Computed values

We ran r²SCAN-L on CoIrMnGe [F-43m] and found that its heat of formation is -0.28 eV per atom.
We ran vdW-DF-C09 on β-stannous sulfide and found that its heat of formation is -0.70 eV per atom. Measurements on SnS (Pnma) find a formation enthalpy of -110 kJ/mol (298 K, thermochemical tables).
When SnPb5S5Se [Pm] is calculated with r²SCAN (remark: doubtful: it includes the strain energy of another functional's geometry), the heat of formation is -0.62 eV per atom.
When NiPt2Ge3 [R3m] is calculated with r²SCAN, the heat of formation is -0.24 eV per atom.
When Rb3CsP2F10 [Pmm2] is calculated with r²SCAN, the heat of formation is -2.69 eV per atom.
We ran LDA on C24H10F24N10Ir2 [P-1] (remark: doubtful: it includes the strain energy of another functional's geometry) and found that its heat of formation is -0.86 eV per atom.
We ran r²SCAN on Sn2TiNbSe8 [C2/m] and found that its heat of formation is -0.72 eV per atom.
We ran vdW-DF-cx on ZrYSbO6 [P-31c] (remark: doubtful: it includes the strain energy of another functional's geometry) and found that its heat of formation is -2.75 eV per atom.